{"compound": "rhombohedral lithium metatantalate (LiTaO3)", "space_group": "R-3c", "lab value": "LiTaO3 (R3c): smallest direct gap 4.9 eV (298 K); LiTaO3 (trigonal, R3c): density 7.45 g/cm³ (single crystal, 298 K)", "method": "HSE06", "calculated smallest direct gap [eV]": 4.89, "crystallographic density Dx [g cm⁻³]": 7.41, "energy relative to competing phases [meV per atom]": 15}
{"compound": "orpiment (As2S3)", "space_group": "P21/c", "lab value": "As2S3 (phase not stated): smallest direct gap 2.9 eV (single crystal, 10 K, strong direct-transition edge, optical absorption)", "method": "HSE06", "calculated smallest direct gap [eV]": 3.00}
{"compound": "triclinic Cl4O3S2", "space_group": "P-1", "method": "r2SCAN+D4", "calculated smallest direct gap [eV]": 2.75}
{"compound": "orthorhombic AlCl2KS", "space_group": "Ima2", "method": "HSE06", "calculated smallest direct gap [eV]": 4.92}
{"compound": "rhombohedral Cd2F2I4Ra", "space_group": "R-3m", "method": "HSE06", "calculated smallest direct gap [eV]": 3.57}
{"compound": "monoclinic cesium trichlorogermanate (CsGeCl3)", "space_group": "P21/m", "lab value": "CsGeCl3 (hexagonal): density 3.15 g/cm³ (298 K)", "method": "HSEsol", "calculated smallest direct gap [eV]": 4.70, "crystallographic density Dx [g cm⁻³]": 3.10, "energy relative to competing phases [meV per atom]": -18}
{"compound": "NiCoFe4O8", "space_group": "C2/m", "method": "r2SCAN+U", "calculated smallest direct gap [eV]": 1.69}
{"compound": "rhombohedral iron trichloride (FeCl3)", "space_group": "R-3c", "lab value": "FeCl3 (molysite, R-3): density 2.9 g/cm³ (measured specific gravity)", "method": "r2SCANh", "calculated smallest direct gap [eV]": 2.37, "crystallographic density Dx [g cm⁻³]": 3.13}
{"compound": "tetragonal barium chromium selenide (BaCr2Se2)", "space_group": "I4/mmm", "method": "r²SCAN", "calculated smallest direct gap [eV]": 0.13}
{"compound": "trigonal silver palladium bromide (Ag2PdBr6)", "space_group": "P-31m", "method": "HSEsol", "calculated smallest direct gap [eV]": 1.08, "crystallographic density Dx [g cm⁻³]": 5.96, "energy relative to competing phases [meV per atom]": 54}
{"compound": "rhombohedral rubidium zirconium chloride (Rb3Zr2Cl9)", "space_group": "R-3c", "method": "r2SCAN+rVV10", "calculated smallest direct gap [eV]": 0.77}
{"compound": "orthorhombic lithium trifluoroberyllate (LiBeF3)", "space_group": "C2221", "method": "PBE", "calculated smallest direct gap [eV]": 7.93}
{"compound": "RbBaBi", "space_group": "P63/mmc", "method": "HSE06", "calculated smallest direct gap [eV]": 0.50}
{"compound": "ReAlGe", "space_group": "P4/nmm", "method": "r²SCAN", "calculated smallest direct gap [eV]": 1.04}
{"compound": "orthorhombic potassium barium niobium oxide (KBa2Nb3O10)", "space_group": "Amm2", "method": "HSE06", "calculated smallest direct gap [eV]": 3.34}
{"compound": "GeIrS", "space_group": "P21/c", "method": "HSE06", "calculated smallest direct gap [eV]": 1.56}
{"compound": "InAl4As5", "space_group": "P21", "method": "HSE06", "calculated smallest direct gap [eV]": 2.26}
{"compound": "BiThTaO6", "space_group": "Pc", "system": "no spin", "method": "r²SCAN", "calculated smallest direct gap [eV]": 3.98}
{"compound": "In2SnBr6", "space_group": "R3", "method": "HSE06", "calculated smallest direct gap [eV]": 3.22}
{"compound": "monoclinic lithium metagermanate (Li2GeO3)", "space_group": "C2/m", "lab value": "Li2GeO3 (Cmc21): optical gap 6.0 eV", "method": "HSE06", "calculated smallest direct gap [eV]": 6.62}
{"compound": "RbLi2TaO4", "space_group": "Ama2", "method": "HSE06", "calculated smallest direct gap [eV]": 5.86}
{"compound": "monoclinic copper scandium tungsten oxide (CuScW2O8)", "space_group": "C2/c", "method": "HSE06", "calculated smallest direct gap [eV]": 2.37, "bandgap calculated with spin–orbit coupling (SOC) [eV]": 2.24, "crystallographic density Dx [g cm⁻³]": 7.19, "energy relative to competing phases [meV per atom]": 48}
{"compound": "KIn3S4", "space_group": "Cm", "method": "HSE06", "calculated smallest direct gap [eV]": 2.67}
{"compound": "rhombohedral lithium lutetium oxide (LiLuO2)", "space_group": "R-3m", "method": "PBE", "calculated smallest direct gap [eV]": 4.36}
{"compound": "Au2V2F15", "space_group": "P-1", "method": "r2SCAN+U", "calculated smallest direct gap [eV]": 0.98}
{"compound": "monoclinic lithium zirconium oxide", "space_group": "C2/c", "lab value": "smallest direct gap 5.5 eV (powder, UV-vis diffuse reflectance)", "method": "r²SCAN", "calculated smallest direct gap [eV]": 4.49}
{"compound": "orthorhombic AsCs2NiSb", "space_group": "Amm2", "method": "HSE06", "calculated smallest direct gap [eV]": 1.59}
{"compound": "SrCuScS3", "space_group": "Cmcm", "method": "HSEsol", "calculated smallest direct gap [eV]": 2.06, "crystallographic density Dx [g cm⁻³]": 4.17, "energy relative to competing phases [meV per atom]": -44}
{"compound": "tetragonal O3PbV", "method": "r2SCAN+U", "calculated smallest direct gap [eV]": 1.86}
{"compound": "BC", "space_group": "C2/m", "method": "HSE06", "calculated smallest direct gap [eV]": 4.71, "crystallographic density Dx [g cm⁻³]": 2.47}
{"compound": "cubic dipotassium hexachlororhenate", "lab value": "density 3.34 g/cm³ (298 K)", "method": "HSE06", "calculated smallest direct gap [eV]": 3.09, "crystallographic density Dx [g cm⁻³]": 3.16}
{"compound": "orthorhombic rubidium gold selenide (RbAuSe)", "space_group": "Cmcm", "method": "HSE06", "calculated smallest direct gap [eV]": 2.99}